Calculated properties

Within DFT-PBEsol, ZnSe (remark: without LO-TO splitting) is found to have an ω_max(Γ) of 210 cm⁻¹. In the lab, it shows a highest zone-centre phonon of 205 cm⁻¹ (zinc blende, powder, 300 K, Raman scattering).

Within DFT-PBE, delta-TiH2 (space group Fm-3m) (at 6 GPa) (remark: without LO-TO splitting) is found to have an ω_max(Γ) of 1338 cm⁻¹.